DFT results

Ni$_3$PdIn$_8$ in Pm-3m, no. 221 by MS-PBEl => volume 20.1 Å3/atom
CaTiO$_3$ in Imma, no. 74 by SevenNet-0 (machine-learned potential) => volume 11.5 Å3/atom; vs experiment: CaTiO3 (Pnma): volume = 11.18 Å³/atom (diffraction)
NbNiRhAl$_3$ in I4/mmm, no. 139 by HSE06 => volume 13.8 Å3/atom
WB$_2$ in Pmmn, no. 59 by PBEsol => volume 9.4 Å3/atom; vs experiment: WB2 (P6/mmm): volume = 8.03 Å³/atom (diffraction)